Calculated properties

At the LDA level, cubic Cs2NaFeF6 (space group #225) (remark: doubtful) shows a mean electron effective mass of 7.59 electron masses.
According to PBE, C15 NbCo2 (+1.5% biaxial strain in the (001) plane) has a density of states within about 0.2 eV of the Fermi level of 1.633 states/eV per atom, a spin polarisation near the Fermi level of -6.78 %, a largest spin moment on one atom of 0.234 μB, an energy relative to the unstrained cell of 5.797 meV/atom and a mean in-plane stress, positive in tension of 5.088 GPa.
According to r²SCAN+D4, rhombohedral Sb2Se3 (space group #166) has a volume of 27.4 Å³ per atom. Experimentally, Sb2Se3 (Pnma) has a volume of 26.92 Å³/atom (diffraction).
According to PET-OMat-S+D3(BJ) (machine-learned potential), rhombohedral MgZnSiGeO6 (space group #146) (+3% biaxial strain in the (0001) plane) has a volume of 9.9 Å³ per atom.
At the PBEsol level, wurtzite BN (-0.8% biaxial strain in the (11-20) plane) (remark: without LO-TO splitting) shows a highest zone-center phonon frequency of 1128 cm⁻¹. In the lab, unstrained BN (hexagonal, AA' stacking, P63/mmc) shows a highest zone-centre phonon of 1366 cm⁻¹ (Raman spectroscopy).
At the GFN1-xTB (tight binding) level, SnSi7 (space group Pm) (+0.75% biaxial strain in the (100) plane) shows an energy relative to the unstrained cell of 1.324 meV/atom and a mean in-plane stress, positive in tension of 1.245 GPa.
At the PBE level, orthorhombic Ge3Si3N8 (space group #44) (+2.25% uniaxial strain along [100]) shows a lattice constant a of 5.810 Å, a lattice constant b of 5.714 Å, a lattice constant c of 7.979 Å, a density of 5.193 g/cm³, a mean distance to the nearest neighbour of 1.876 Å and a shortest distance from N to its first shell of neighbours of 1.825 Å.
At the PBEsol level, tetragonal BaYMn2O5 (space group #123) (spins alternating (001) planes) shows a density of 6.201 g/cm³ and a mean distance to the nearest neighbour of 2.107 Å.
According to PBEsol, orthorhombic PbSn3Se8 (space group #65) has a calculated band gap of 0.00 eV.
At the PBE level, trigonal TiSiC2 (space group #156) shows a bulk modulus of 180 GPa.
At the PBEsol level, CsTlNb2O7 (space group P4/mmm) (at 2 GPa) shows a volume of 15.0 Å³ per atom.
According to PBE+D3(BJ), trigonal Hg2AsI (space group #156) has a density of states within about 0.2 eV of the Fermi level of 0.314 states/eV per atom and a mean Fermi velocity of 6.434 10⁵ m/s.
At the PBEsol level, CrWN2 (space group P-3m1) (remark: doubtful) shows a calculated band gap of 0.00 eV.
According to PBE+U, monoclinic Na5Fe2Cr5O12 (space group #5) has a lattice constant a of 5.505 Å, a lattice constant b of 9.235 Å, a lattice constant c of 10.17 Å and a β of the conventional cell of 99.50 °.
According to PBE, W2MoO9 (space group Cmmm) (+1.5% biaxial strain in the (001) plane) has a volume of 15.8 Å³ per atom.
At the PBE level, monoclinic Al7InN4P4 (space group #8) (+2% biaxial strain in the (010) plane) shows an energy relative to the unstrained cell of 9.120 meV/atom and a mean in-plane stress, positive in tension of 4.689 GPa.